With r²SCAN+rVV10, we obtain for Sc(SCN)S (space group P21/m) a theoretical band gap of 1.75 eV. Calculations on LiCaAuPb (space group F-43m) with r²SCAN yield a theoretical band gap of 0.00 eV. Calculations on WS2 (space group P63/mmc) with HSE06+D3 yield a theoretical band gap of 1.29 eV. Experimentally, it has a band gap of 1.35 eV (indirect, bulk). Calculations on LiSc2BeC4 (space group Immm) with r²SCAN yield a theoretical band gap of 0.00 eV. Calculations on FrLi(N3)2 (space group I-42d) with G0W0 with spin-orbit coupling yield a theoretical band gap of 7.55 eV. With HSE06, we obtain for Bi2Ga2Te5 (space group P-3m1) a theoretical band gap of 0.77 eV. Calculations on K2TiBr6 (space group Fm-3m) with HSE06 yield a theoretical band gap of 2.54 eV. With GW (G0W0 from r²SCAN), we obtain for double perovskite Ba2YSbO6 (space group Fm-3m) (start: r²SCAN) a theoretical band gap of 6.33 eV. Calculations on Rb2NaZn3P3 (space group P-62m) with HSE06 yield a theoretical band gap of 1.38 eV. With HSE06, we obtain for InGaS3 (space group R3m) a theoretical band gap of 2.01 eV. As measured, InGaS3 (P61) has a band gap of 2.73 eV (imaging spectroscopic ellipsometry). With G0W0 with spin-orbit coupling, we obtain for BaBiO2Cl (space group Cmcm) a theoretical band gap of 4.70 eV. Experimentally, BaBiO2Cl (Cmcm) has a band gap of 3.71 eV (powder, UV-vis diffuse reflectance). With HSE06, we obtain for NaLiPdTe2 (space group Cmc21) a theoretical band gap of 0.90 eV.